{"formula": "cubic SrCl2", "case": "-1.6% uniaxial strain along [110]", "xc": "GW (G₀W₀@r2SCAN)", "computed min. direct gap [eV]": 8.235, "experiment": "unstrained SrCl2 (Fm-3m): band gap = 7.5 eV"}
{"formula": "PbZn3Se3Te", "sg": "#25", "xc": "HISS", "computed min. direct gap [eV]": 2.077}
{"formula": "Cs2O", "sg": "#136", "xc": "ωB97X", "computed min. direct gap [eV]": 5.658, "experiment": "Cs2O (R-3m): smallest direct gap = 2.2 eV (powder, 4.2 K, optical absorption)"}
{"formula": "ordered Cs0.5Rb0.5YO2", "sg": "#187", "xc": "WC", "computed min. direct gap [eV]": 3.263}
{"formula": "SrSnF6", "sg": "#149", "case": "+3.6% shear strain between [11-20] and [1-100]", "xc": "r2SCANh", "computed min. direct gap [eV]": 7.704}
{"formula": "ordered Cd0.2Zn0.8Se0.4Te0.6", "sg": "#160", "case": "-1% uniaxial strain along [1-100]", "xc": "HISS+SOC", "computed min. direct gap [eV]": 1.130, "E_strained − E_unstrained [meV per atom]": 0.564, "σ (uniaxial, tension positive) [GPa]": -0.663}
{"formula": "ordered In0.6Ga0.4P", "sg": "#160", "xc": "HISS", "computed min. direct gap [eV]": 1.775}
{"formula": "ordered Mg0.4Zn0.6S0.4Te0.6", "sg": "#160", "xc": "PBE0+SOC", "computed min. direct gap [eV]": 1.954}
{"formula": "chalcopyrite-type CuPN2", "case": "+2.25% uniaxial strain along [110]", "xc": "HSE06", "computed min. direct gap [eV]": 3.703}
{"formula": "GaAl2Sb3", "sg": "#20", "xc": "DD-r2SCANH+SOC", "computed min. direct gap [eV]": 1.369}
{"formula": "Ca3SnSe4", "sg": "#123", "xc": "HISS", "computed min. direct gap [eV]": 0.792}
{"formula": "Pb3ZnSeTe3", "sg": "#6", "xc": "HSE03", "computed min. direct gap [eV]": 1.361, "hole conductivity effective mass (directional harmonic mean) [m_0]": 0.567}
{"formula": "NaLiSn2Br6", "sg": "R3", "xc": "r2SCAN+D3(BJ)-ATM", "computed min. direct gap [eV]": 3.080}
{"formula": "CsLiCdO2", "sg": "C2/m", "xc": "r2SCAN", "computed min. direct gap [eV]": 2.115}
{"formula": "ZnSeF", "sg": "C2", "case": "+2.4% biaxial strain in the (001) plane, other dimensions held", "xc": "optB86b-vdW", "computed min. direct gap [eV]": 1.829}
{"formula": "Ga2B3P5", "sg": "Imm2", "xc": "HSEsol", "computed min. direct gap [eV]": 0.809}